DFT results

crystal, space group, case, theory, remark, result, observed
Zn4SSeTe2, Cm, -, HSE06@PBE, -, calculated energy band gap 1.28 eV, -
Al8P3NAs4, R3m, -, GFN1-xTB (tight binding), without LO-TO splitting, maximum zone-center phonon frequency (no LO-TO splitting) 429 cm-1, -
CrCoAs, P4/nmm, -, GGA-PBEsol, -, DOS within ~0.2 eV of EF 0.963 states/eV per atom; spin polarization near the Fermi level 58.91 %; largest local magnetic moment (spin contribution) 1.850 Bohr magnetons, -
SrTiO3, Amm2, uniaxial strain ε = +1.5% along [001], GGA-PBE, -, lowest q = 0 optical phonon frequency ν_opt (minus sign if imaginary) 93.14 cm-1; ε∞ (isotropic average) 5.730; isotropically averaged refractive index n(λ → ∞) 2.394, "unstrained SrTiO3 (Pm-3m): electronic permittivity 6.2 (square of refractive index), refractive index 2.409 (single crystal, at 589 nm)"
CoRu2, Fm-3m, -, SevenNet-0 (machine-learned potential), -, cell volume per atom 13.9 Å^3/atom, -
In2Al2S3Se, Pm, (010) in-plane biaxial strain of +0.75%, GGA-PBEsol, doubtful, me* 0.35 m0, -
MgCdSn2O6, Pmn21, (001) in-plane biaxial strain of -1.5%, GGA-PBEsol, -, calculated energy band gap 1.60 eV, -
PbCdSSe, R3m, -, revTPSS, -, hole effective mass mh* harmonically averaged over directions 0.492 m0, -
InTaO3, R32, -, GGA-PBE, -, cell volume per atom 15.3 Å^3/atom, -
TaZn2, Fd-3m, -, r²SCAN+SOC, -, cell volume per atom 14.5 Å^3/atom, -
CoNiGeSi, Pmm2, (100) in-plane biaxial strain of -2%, GGA-PBEsol, -, average electron speed at the Fermi level 3.065 10⁵ m/s; elastic strain energy 5.369 meV per atom; average in-plane stress (tensile positive) -3.397 GPa, -
CsTlI2, P4/mmm, -, GGA-PBE, doubtful, hole effective mass mh* harmonically averaged over directions 1.032 m0, -
Fe7Al2Ga2, P-6m2, -, MACE-MPA-0 (machine-learned potential), -, incompressibility 132 GPa, -
BaSnO2S, P4/mmm, -, GGA-PBE, doubtful: it includes the strain energy of another functional's geometry, formation energy per atom -1.57 eV per atom, -
ZrNbN2, Imma, -, r²SCAN, -, cell volume per atom 11.4 Å^3/atom, -
Ru2Cl3Br3, Amm2, +3% uniaxial strain along [100], rev-vdW-DF2, -, cell volume per atom 24.5 Å^3/atom, -
HfTe2, P-3m1, +2% biaxial strain in the (0001) plane, r²SCAN+rVV10, -, elastic strain energy 6.717 meV per atom; average in-plane stress (tensile positive) 1.739 GPa, -
BaSrZr2O6, Amm2, -1% biaxial strain in the (001) plane, rigid-ion Morse (force field), doubtful, cell volume per atom 14.4 Å^3/atom, -
Nb2Mo2S7Se, P3m1, -, GFN1-xTB (tight binding), without LO-TO splitting, maximum zone-center phonon frequency (no LO-TO splitting) 401 cm-1, -
Li6SbBi, R-3m, (0001) in-plane biaxial strain of +0.5%, GGA-PBEsol, -, lowest q = 0 optical phonon frequency ν_opt (minus sign if imaginary) 56.51 cm-1, -
Ag2CuSn, Pmn21, (001) in-plane biaxial strain of -0.5%, GGA-PBEsol, -, DOS within ~0.2 eV of EF 0.267 states/eV per atom; elastic strain energy 0.343 meV per atom; average in-plane stress (tensile positive) -0.623 GPa, -
CdNi3O4, Pm-3m, -, GGA-PBEsol, -, net spin moment 0.69 μB per atom, -
Hf2ZrS6, -, nanosheet, GGA-PBEsol, -, EA 5.28 eV, -
KAg2BN2, I4/mmm, -, LDA, -, calculated energy band gap 0.00 eV, -
SnSSe, P3m1, cell parameters taken from GeSSe, PBE+D3(BJ), -, polycrystalline shear modulus in the Voigt-Reuss-Hill approximation 33.25 GPa; Young's modulus (Voigt–Reuss–Hill average) 86.62 GPa; C11 183.3 GPa; C12 63.08 GPa; C13 35.22 GPa, -
fcc W, -, -, GGA-PBEsol, -, density 19.10 g/cm^3; mean NN distance 2.828 Å; a-axis lattice constant 3.999 Å; ⟨d⟩ from the W site to its 12 NNs 2.828 Å, "W (cubic, Im-3m): density 19.3 g/cm³; W (γ (fcc, A1), Fm-3m): a = 4.13 Å (film, 298 K)"
Al3V3N8, P-6, uniaxial strain ε = +0.8% along [1-100], GGA-PBEsol, -, c 3.111 Å; density 3.300 g/cm^3; mean NN distance 1.777 Å; shortest N–neighbor distance in the first coordination shell 1.729 Å; maximum distance from N to its first-shell neighbors 1.930 Å; average lateral strain -0.305 %, -
BaSrRu2O6, Amm2, -, LDA, doubtful: it includes the strain energy of another functional's geometry, formation energy per atom -2.10 eV per atom, -
Mn2AlBi, Pmn21, -, GGA-PBE, -, formation energy per atom 0.20 eV per atom, -
beta-Sn-type InSb, -, -, r²SCAN+D3(BJ), -, cell volume per atom 27.0 Å^3/atom, InSb (F-43m): volume 33.98 Å³/atom (diffraction)
SnO2, P63mc, (0001) in-plane biaxial strain of +1.5%, PBE+D3(BJ), without LO-TO splitting, maximum zone-center phonon frequency (no LO-TO splitting) 520 cm-1, "unstrained SnO2 (rutile, P42/mnm): highest zone-centre phonon 776 cm⁻¹ (single crystal, B2g, Raman)"
AlGa3SbP3, R3m, cell parameters taken from AlGa3AsP3, GGA-PBEsol, -, mean NN distance 2.363 Å; ⟨d⟩ from the Sb site to its 4 NNs 2.510 Å, -